intermetallic LaGaAl3 (No. 107) was studied in r²SCAN, where its B_0 equals 76 GPa.
Within r²SCAN, calcium gallium oxide (Ca2Ga2O5) (No. 46) is found to have a mass density of 4.58 g/cm³ and a cohesive energy (E_coh) of 5.30 eV/atom.
Sb3S2 (No. 166) was studied in r2SCAN+rVV10, where its volume per atom equals 26 Å3/atom.
Within r²SCAN, the (10-1) facet of calcium cobalt ruthenium boride (Ca2CoRu3B4) (No. 5) (ISPIN = 1) is found to have a surface energy σ of 1.9 J m⁻².
The (310) facet of intermetallic Ag4In3 (No. 139) was studied in r²SCAN, where its workfunction equals 4.1 eV.
CuSi2P3 (Cc) was studied in r²SCAN, where its mass density equals 3.30 g/cm³, its formation energy ΔE_cp relative to the most competing phases equals -100 meV/atom and its cohesive energy (E_coh) equals 4.17 eV/atom.
Within r2SCAN+rVV10, indium tin selenide (InSnSe3) (No. 162) is found to have a volume per atom of 28 Å3/atom.
chalcopyrite BeSnAs2 (No. 122) was studied in r²SCAN, where its r2SCAN electronic dielectric constant equals 11.46.
A magnesium interstitial defect (Mg_i) in CdGa4Sb4S (No. 160) was studied in r2SCAN+rVV10, against HSE06's band edges, where its donor level below the CBM equals 0.13 eV and its depth of the deepest CTL from the closest band edge equals 0.13 eV.
intermetallic Zr4Ti3 (No. 176) was studied in r²SCAN, where its volume per atom equals 21 Å3/atom.
Ba5OS4 (No. 79) was studied in r²SCAN, where its computed band-gap energy equals 2.7 eV.
SrPt(PO4)2 (C2/m) was studied in r2SCAN+rVV10, where its equilibrium crystal shape (ECS) elongation equals 1.26, its equilibrium morphology flatness equals 1.061, its relative area of the most exposed facet family in the Wulff construction equals 37 %, its weighted surface energy γ̄ (Wulff shape) equals 1.17 J m⁻², its formation energy of a 5 nm nanoparticle equals -2.130 eV/atom and its sphericity of the equilibrium crystal shape equals 0.91.
Within r2SCAN+rVV10, intermetallic NdCu2Sn2 (No. 12) is found to have a volume per atom of 21 Å3/atom.
Within HSE, bismuth vanadium oxide (Bi25VO40) (No. 5) is found to have a computed band-gap energy of 3.0 eV.
Ga7AlNb8O32 (Cm) was studied in r2SCANh, where its computed band gap with SOC equals 4.91 eV, its mass density equals 5.00 g/cm³ and its formation energy ΔE_cp relative to the most competing phases equals 1 meV/atom.
Within GGA-PBEsol, copper germanide (Cu8Ge) (No. 139) is found to have a net spin moment of 0.0 Bohr magnetons per atom.
HgSb2O6 (No. 162) was studied in an optimally tuned hybrid with spin-orbit coupling, where its computed band-gap energy equals 2.6 eV.
Gd4C2I5 (No. 12) was studied in r2SCAN+rVV10, where its G equals 20 GPa and its Young's modulus of elasticity equals 51 GPa.
Within r²SCAN, the (103) facet of AgCuHgSiSe4 (No. 82) is found to have a surface energy σ of 0.3 J m⁻².
Within r²SCAN, intermetallic Ta2Mo5 (No. 166) is found to have a mass density of 12.32 g/cm³, a formation energy ΔE_cp relative to the most competing phases of 6 meV/atom, a cohesive energy (E_coh) of 6.45 eV/atom and an electronic density of states at the Fermi level N(E_F) of 0.44 per eV per atom.
Experimentally, K2CuNbS4 (Fddd) has a volume of 26.50 Å³/atom (diffraction). K2CuNbS4 (Fddd) was studied in r²SCAN, where its volume per atom equals 27 Å3/atom.
Within r2SCAN+rVV10, CdAlSbS (R3m) is found to have a mass density of 4.51 g/cm³, a formation energy ΔE_cp relative to the most competing phases of 37 meV/atom and a cohesive energy (E_coh) of 3.28 eV/atom.
Within r²SCAN, Ag2MgGeO4 (No. 82) is found to have a computed band-gap energy of 0.8 eV.
Within an optimally tuned hybrid with spin-orbit coupling, cubic double perovskite strontium aluminum tantalate is found to have a computed band-gap energy of 6.0 eV.
Within r²SCAN, the (100) facet of Ba16Cu32O31Se (No. 44) is found to have a surface energy σ of 0.7 J m⁻².
Within r²SCAN, lead hafnium titanium oxide (Pb4Hf3TiO12) (No. 6) is found to have a volume per atom of 14 Å3/atom.
intermetallic ZrTi3 (No. 194) was studied in r²SCAN, where its mass density equals 5.17 g/cm³, its formation energy ΔE_cp relative to the most competing phases equals 45 meV/atom, its cohesive energy (E_coh) equals 4.89 eV/atom and its electronic density of states at the Fermi level N(E_F) equals 1.00 per eV per atom.
zirconium aluminum oxide (Zr6AlO) (No. 148) was studied in r²SCAN, where its G equals 44 GPa and its Young's modulus of elasticity equals 117 GPa.
Within r²SCAN, Ti24Al8C32O (No. 8) (ISPIN = 1) is found to have a mass density of 4.53 g/cm³, a cohesive energy (E_coh) of 6.61 eV/atom and an electronic density of states at the Fermi level N(E_F) of 0.132 per eV per atom.
Within r²SCAN, intermetallic La3Al4 (No. 71) is found to have a computed band-gap energy of 0.0 eV.
Within r²SCAN, the (100) facet of hafnium germanide (Hf3Ge2) (No. 127) is found to have a surface energy σ of 2.0 J m⁻².
calcium iridium phosphide (CaIrP) (No. 109) was studied in r²SCAN, where its mass density equals 7.62 g/cm³, its formation energy ΔE_cp relative to the most competing phases equals 62 meV/atom, its cohesive energy (E_coh) equals 5.27 eV/atom and its electronic density of states at the Fermi level N(E_F) equals 0.45 per eV per atom.